Computed values

Formula & Symmetry & System & Functional & Remark & Result & experiment \\
\hline
Chevrel-phase BaMo6S8 & - & +1.6% equibiaxial strain in (0001) & WC & doubtful & density of states within about 0.4 eV of the Fermi level 0.490 states/eV per atom & - \\
rock-salt HgS & Fm-3m & started as R3m & LDA & - & density of states within about 0.4 eV of the Fermi level 0.387 states/eV per atom & - \\
NbW2MoSe8 & Pmm2, No. 25 & uniaxial strain ∥ [001]: +2% & rev-vdW-DF2 & doubtful: the average over energy may be far from the value at the Fermi level itself, and can even change the other way & density of states within about 0.4 eV of the Fermi level 0.269 states/eV per atom & - \\
Cu2SSe & P3m1, No. 156 & +2% equibiaxial strain in (0001) & PBE & - & density of states within about 0.4 eV of the Fermi level 0.351 states/eV per atom & - \\
Hf3TiAl2C2 & P3m1 & - & r2SCAN & - & density of states within about 0.4 eV of the Fermi level 0.309 states/eV per atom & - \\
WS3 & P6/mmm & - & optB88-vdW & - & density of states within about 0.4 eV of the Fermi level 0.567 states/eV per atom & - \\
Ta3Te4 & P6_3/m, No. 176 & - & rSCAN & - & density of states within about 0.4 eV of the Fermi level 0.347 states/eV per atom & - \\
Sc3NiSi3 & C2/m, No. 12 & -4.5% biaxial strain in (001), no Poisson relaxation & PBEsol & - & density of states within about 0.4 eV of the Fermi level 0.557 states/eV per atom; energy relative to the unstrained cell 68.60 meV/atom; mean in-plane stress, positive in tension -16.48 GPa & - \\
Nb2CuCo & P4/mmm & - & r2SCAN & - & density of states within about 0.4 eV of the Fermi level 0.759 states/eV per atom; largest spin moment on one atom 1.468 μB & - \\
Au9HgSn2 & C2, No. 5 & +3% biaxial strain in (001), no Poisson relaxation & PBE & - & density of states within about 0.4 eV of the Fermi level 0.321 states/eV per atom; mean in-plane stress, positive in tension 4.636 GPa & - \\
Cu4InAu3Sn4 & P4mm, No. 99 & - & WC & - & density of states within about 0.4 eV of the Fermi level 0.326 states/eV per atom & - \\
RuCo3Si8 & R-3m & +1.2% biaxial strain in the (0001) plane & r2SCAN & - & density of states within about 0.4 eV of the Fermi level 0.346 states/eV per atom; energy relative to the unstrained cell 3.871 meV/atom; mean in-plane stress, positive in tension 3.767 GPa & - \\
MoNbN2 & P3m1, No. 156 & under 10 GPa & PBEsol & - & density of states within about 0.4 eV of the Fermi level 0.404 states/eV per atom & - \\
CrN & I4/mmm & -3% biaxial strain in the (001) plane & LDA & - & density of states within about 0.4 eV of the Fermi level 0.770 states/eV per atom; largest spin moment on one atom 2.110 μB & unstrained CrN (NaCl type): ordered moment 2.4 μB (for Cr, low temperature, neutron diffraction) \\
In6NSb5 & P-4m2 & - & PBE & - & density of states within about 0.4 eV of the Fermi level 0.173 states/eV per atom & - \\
Hf3WSi8 & Amm2, No. 38 & in the Ti3WSi8 lattice & PBEsol & - & density of states within about 0.4 eV of the Fermi level 0.355 states/eV per atom & - \\
WMoZn12 & R-3m, No. 166 & -1.5% equibiaxial strain in (0001) & PBE & doubtful & density of states within about 0.4 eV of the Fermi level 0.367 states/eV per atom; spin polarisation near the Fermi level -13.12 % & - \\
Nb3VC3Si & P3m1 & -3% uniaxial strain along [1-100] & r2SCAN & - & density of states within about 0.4 eV of the Fermi level 0.479 states/eV per atom; energy relative to the unstrained cell 10.03 meV/atom; uniaxial stress, positive in tension -8.969 GPa & - \\
RuTa2NbO8 & Cmmm, No. 65 & - & LDA & - & density of states within about 0.4 eV of the Fermi level 0.254 states/eV per atom & - \\
La3FeAl2O9 & P4/mmm, No. 123 & +2.4% biaxial strain in (001), no Poisson relaxation & PBEsol & - & density of states within about 0.4 eV of the Fermi level 0.212 states/eV per atom; spin polarisation near the Fermi level -63.69 %; energy relative to the unstrained cell 17.57 meV/atom; mean in-plane stress, positive in tension 10.53 GPa & - \\
Cr2Nb2C3Si & P3m1, No. 156 & +1% biaxial strain in (0001), no Poisson relaxation & LDA & - & density of states within about 0.4 eV of the Fermi level 0.740 states/eV per atom; spin polarisation near the Fermi level 14.65 %; largest spin moment on one atom 1.181 μB; energy relative to the unstrained cell 3.495 meV/atom; mean in-plane stress, positive in tension 5.566 GPa & - \\
Co3Pd & Imm2, No. 44 & spin polarization neglected & TPSS & doubtful & density of states within about 0.4 eV of the Fermi level 2.544 states/eV per atom & - \\
tin (Sn) & Imma, No. 74 & - & WC & - & density of states within about 0.4 eV of the Fermi level 0.468 states/eV per atom & - \\
W5Ge3Si7 & Fmm2, No. 42 & uniaxial strain ∥ [100]: +1% & PBE & - & density of states within about 0.4 eV of the Fermi level 0.175 states/eV per atom; energy relative to the unstrained cell 1.746 meV/atom; uniaxial stress, positive in tension 4.017 GPa & - \\
Mo5Ge3 & I4/mcm, No. 140 & - & r²SCAN+rVV10 & doubtful: the average over energy may be far from the value at the Fermi level itself, and can even change the other way & density of states within about 0.4 eV of the Fermi level 0.626 states/eV per atom & - \\
WMoTe4 & P21/m & -0.8% biaxial strain in the (001) plane & PBE+D3(BJ) & - & density of states within about 0.4 eV of the Fermi level 0.325 states/eV per atom; energy relative to the unstrained cell 1.574 meV/atom; mean in-plane stress, positive in tension -1.211 GPa & - \\
InAgO & Cmme, No. 67 & - & PBEsol & - & density of states within about 0.4 eV of the Fermi level 0.128 states/eV per atom; highest zone-centre vibration of the computed cell 439.5 cm⁻¹ & - \\
vanadium nitride (VN) & I4/mmm, No. 139 & - & PBE & - & density of states within about 0.4 eV of the Fermi level 0.839 states/eV per atom; highest zone-centre vibration of the computed cell 511.8 cm⁻¹; largest spin moment on one atom 0.247 μB & - \\
β-Fe2PO5 & I4_1/amd, No. 141 & +1% equibiaxial strain in (001) & PBEsol & - & density of states within about 0.4 eV of the Fermi level 0.313 states/eV per atom; largest spin moment on one atom 3.706 μB; energy relative to the unstrained cell 1.964 meV/atom; mean in-plane stress, positive in tension 2.936 GPa & unstrained Fe2PO5 (Pnma): ordered moment 4.22 μB (for Fe, the larger of two iron sites, at 12.1 K) \\
NbCo6Ge6 & P6/mmm, No. 191 & in the NbRh6Ge6 lattice & LDA & - & density of states within about 0.4 eV of the Fermi level 1.031 states/eV per atom & - \\
HfZr4NbN6 & Cm & +3% biaxial strain in the (001) plane & optB86b-vdW & - & density of states within about 0.4 eV of the Fermi level 0.374 states/eV per atom & - \\
Ta8C5 & R-3m, No. 166 & - & LDA & - & density of states within about 0.4 eV of the Fermi level 0.431 states/eV per atom & - \\